DFT results

* bismuthinite (Bi2S3) [Pnma, No. 62], on the r2SCAN+rVV10 structure: r2SCAN+rVV10 with independent particles and G0W0's gap, where absorption reaches 1 per μm calculated optical band gap energy 2.18 eV; vs expt.: band gap 1.3 eV (direct)
* Ca2N [R-3m, No. 166]: optB88-vdW incompressibility 37 GPa; vs expt.: bulk modulus 48.9 GPa (powder, synchrotron XRD in a diamond anvil cell without pressure medium)